[HSE12] B3AlP3As in Amm2, at 3 GPa: calculated band-gap energy = 0.71 eV
[HISS] trigonal Al₆P₂AsSb₃ in P3m1, -3% biaxial strain in the (11-20) plane: calculated band-gap energy = 0.72 eV
[r²SCAN] monoclinic MgV₂Te₄ in C2/m (remark: doubtful: the gap is so narrow that the bands may be crossed or inverted): calculated band-gap energy = 0.12 eV
[B3LYP] trigonal Y₂CN₂O₂ in P3̄m1: calculated band-gap energy = 5.55 eV
[HSE] rhombohedral NaTe in R3m: calculated band-gap energy = 0.91 eV
[HSE] LaAlSi in P-6m2, on the lattice of LaAlGe: calculated band-gap energy = 0.00 eV
[HSE] tetragonal TiVAl₂ in I4/mmm: calculated band-gap energy = 0.00 eV
[HSE] rhombohedral In₂AsSb in R3̄m: calculated band-gap energy = 0.00 eV [measured: InAs0.50Sb0.50 (alloy, zinc blende, F-43m): band gap 0.11 eV (film, 5 K, magneto-infrared transmission)]
[r²SCAN] Cs2WO2S2 in C2/c, -2.25% biaxial strain in the (001) plane, other dimensions held: calculated band-gap energy = 3.03 eV
[rVV10] cubic indium monoselenide (InSe) in F4̄3m: calculated band-gap energy = 0.00 eV [measured: InSe (hexagonal): band gap 1.32 eV (30 K)]
[LDA (VWN)] rhombohedral Ca₂LaN₂ in R3̄m: calculated band-gap energy = 0.00 eV
[LDA+SOC] cubic cesium selenide (Cs₂Se) in Fm3̄m: calculated band-gap energy = 1.47 eV
[mBEEF] tetragonal CaAgMgSi₂ in I4̄m2, on the lattice of CaAgZnSi2: calculated band-gap energy = 0.00 eV
[r2SCAN+D3(BJ)] stibnite (Sb2S3) in Pnma: calculated band-gap energy = 1.49 eV [measured: band gap 1.7 eV (orthorhombic, 300 K)]
[TM] monoclinic K₄SnPbSe₂Te₂ in Pm: calculated band-gap energy = 1.03 eV
[v2-sregTM] rock-salt cadmium sulphide in Fm3̄m: calculated band-gap energy = 0.69 eV [measured: CdS (phase not stated): band gap 2.4 eV (direct, bulk)]
[HSE] K2NiF4-type Rb2MgF4 in I4/mmm, +3% uniaxial strain along [100]: calculated band-gap energy = 8.37 eV
[HSE] Rb2AuF in R-3m: calculated band-gap energy = 2.35 eV
[HSE] rhombohedral In₃Ga₂As₄Sb in R3m, at 3 GPa: calculated band-gap energy = 0.00 eV
[LDA] tetragonal Ag₂CdGeS₄ in I4̄2m, +2% uniaxial strain along [100], other dimensions held: calculated band-gap energy = 0.32 eV [measured: unstrained Ag2CdGeS4 (orthorhombic, Pna2_1, Pna21): band gap 2.32 eV]
[DD-r2SCANH] RbLi2InBr5Cl in P1, at 1 GPa: calculated band-gap energy = 5.95 eV
[rSCAN] orthorhombic ScGaAl₂N₄ in Cmmm: calculated band-gap energy = 2.60 eV
[mTASK] trigonal HfSnS₄ in P3m1, +4.5% uniaxial strain along [1-100], other dimensions held: calculated band-gap energy = 2.17 eV
[N12] rhombohedral Al₄BAs₃Bi₂ in R3m: calculated band-gap energy = 0.00 eV